Calculated properties

HSE06+D3(BJ) predicts that titanium nitride bromide in R-3m (-2% [11-20] uniaxial strain) has a calculated lowest direct bandgap of 2.201 eV, an energy difference ΔE with respect to the unstrained lattice of 3.113 meV per atom and a stress along the uniaxial loading direction (positive for tension) of -3.293 GPa.
DFT (LDA) gives Na2Li2SnO4 in C2/m ([100] axis strained by +3%, remaining dimensions unchanged) a calculated lowest direct bandgap of 2.066 eV.
DFT-PBEsol gives LaAuSe2 in C2/m (ε_biax = -2% in the (001) plane) a calculated lowest direct bandgap of 1.063 eV.
DFT-HSE06 gives Sn6SiO8 in F-43m (under 10 GPa) a calculated lowest direct bandgap of 1.629 eV.
DD-r²SCANH+SOC predicts that CdSiBr6 in R-3 has a calculated lowest direct bandgap of 2.794 eV.
DFT-HSE06 predicts that BaCaCdO3 in Cmcm has a calculated lowest direct bandgap of 3.453 eV.
sX-LDA predicts that Hf2N2S in Immm ([010] axis strained by -3.6%, remaining dimensions unchanged) has a calculated lowest direct bandgap of 2.807 eV.
DFT-HSE06 gives ScAsO3 in R3m a calculated lowest direct bandgap of 5.822 eV.
DSH predicts that Te2Se in P6_3mc (+1% [1-100] uniaxial strain) has a calculated lowest direct bandgap of 0.843 eV.
HISS gives RbNaH2I4 in I222 a calculated lowest direct bandgap of 4.935 eV and a directionally averaged hole effective mass (harmonic mean) of 0.830 m_e.
DFT-HSE06 predicts that Cu2HgTiS4 in I-42m has a calculated lowest direct bandgap of 1.466 eV.
HSE03 predicts that BiAuOSe in Cmme has a calculated lowest direct bandgap of 0.826 eV.
M11 gives cubic magnesium dioxide (-3% biaxial strain in (001), no Poisson relaxation) a calculated lowest direct bandgap of 12.57 eV. In the lab, MgO2 (Pa-3) shows an optical gap of 4.41 eV (nanostructure, UV-Vis absorption).
r²SCAN0 gives α-zinc pyrovanadate (ε_biax = +3% in the (001) plane) a calculated lowest direct bandgap of 5.280 eV.
DFT-PBEsol predicts that B3 beryllium monosulfide (ε_biax = -1% in the (111) plane) has a calculated lowest direct bandgap of 5.373 eV.
DFT-r2SCAN gives Ca2Bi2O7 in P-1 a calculated lowest direct bandgap of 1.343 eV.